{"compound": "cobalt aluminide", "space_group": "P2_13, #198", "method": "SevenNet-0 (machine-learned potential)", "bulk elastic modulus [GPa]": 150, "lab value": "CoAl (Pm-3m): bulk modulus = 162 GPa"}
{"compound": "face-centered cubic platinum", "method": "PET-OMAD-S (machine-learned potential)", "bulk elastic modulus [GPa]": 264, "lab value": "bulk modulus = 282.7 GPa (298 K)"}
{"compound": "ordered Mg0.5Zn0.5In2O4", "space_group": "F-43m, #216", "method": "PBE", "bulk elastic modulus [GPa]": 133}
{"compound": "normal spinel magnesium orthostannate", "method": "PET-OMat-S (machine-learned potential)", "bulk elastic modulus [GPa]": 143}
{"compound": "CsCl-type CeMg", "method": "PET-OMat-S (machine-learned potential)", "bulk elastic modulus [GPa]": 28}
{"compound": "GaB4P5", "space_group": "Cm", "method": "GFN1-xTB (tight binding)", "bulk elastic modulus [GPa]": 130}
{"compound": "cubic perovskite PbSnO3", "space_group": "Pm-3m", "method": "LDA", "bulk elastic modulus [GPa]": 177}
{"compound": "silicon carbide", "space_group": "P3m1, #156", "method": "r2SCAN", "bulk elastic modulus [GPa]": 215, "lab value": "SiC (phase not stated): bulk modulus = 227 GPa"}
{"compound": "NiW", "space_group": "Pmm2", "method": "PET-OMat-S (machine-learned potential)", "bulk elastic modulus [GPa]": 244}
{"compound": "hexagonal tungsten trioxide", "space_group": "P6/mmm, #191", "method": "PET-OMAD-S (machine-learned potential)", "bulk elastic modulus [GPa]": 177, "lab value": "WO3 (P21/c): bulk modulus = 27 GPa"}
{"compound": "sodium plumbite", "space_group": "P2_12_12_1, #19", "method": "SevenNet-l3i5+D3(BJ) (machine-learned potential)", "bulk elastic modulus [GPa]": 23}
{"compound": "thallium lead iodide", "space_group": "Pm-3m, #221", "method": "BLYP", "bulk elastic modulus [GPa]": 13}